r²SCAN run on YCuSnSe2S in Cmcm finished: bulk modulus under hydrostatic loading = 58.8 GPa
r²SCAN run on Yb3Ir3Ga8 in Immm finished: bulk modulus under hydrostatic loading = 97.7 GPa
r²SCAN run on silver phosphate in R3c finished: bulk modulus under hydrostatic loading = 81.0 GPa
r²SCAN run on Ce(CO3)2 in I-42d finished: bulk modulus under hydrostatic loading = 98.2 GPa
r2SCAN+rVV10 run on Sr12Bi4PN3 in Im-3m finished: bulk modulus under hydrostatic loading = 44.5 GPa
r²SCAN run on Sr7Hf(BO3)6 in R-3 finished: bulk modulus under hydrostatic loading = 45.1 GPa
r²SCAN run on PbBe2(PO4)2 in P21/c finished: bulk modulus under hydrostatic loading = 66.2 GPa
r²SCAN run on Nd2OSeF2 in P63/m finished: bulk modulus under hydrostatic loading = 88.8 GPa
r²SCAN run on Cu4GeP10 in R3m finished: bulk modulus under hydrostatic loading = 57.0 GPa
r2SCAN+rVV10 run on π-tin monosulfide in P213 finished: bulk modulus under hydrostatic loading = 26.8 GPa [measured: SnS (Pnma): bulk modulus = 38.68 GPa (polycrystal, 97% dense, ultrasonic speeds)]
r2SCAN+rVV10 run on LiMnO4·3H2O in P63mc finished: bulk modulus under hydrostatic loading = 26.9 GPa
r2SCAN+rVV10 run on CaSnSiS4 in P21/m finished: bulk modulus under hydrostatic loading = 25.2 GPa
r²SCAN run on BaScMgSn2 in I-4m2 finished: bulk modulus under hydrostatic loading = 43.6 GPa
r²SCAN run on Ba6Ga2O in P21/c finished: bulk modulus under hydrostatic loading = 17.9 GPa
r²SCAN run on calcium nitride fluoride in Fd-3m finished: bulk modulus under hydrostatic loading = 76.3 GPa
r2SCAN+rVV10 run on ThNI in P4/nmm finished: bulk modulus under hydrostatic loading = 26.2 GPa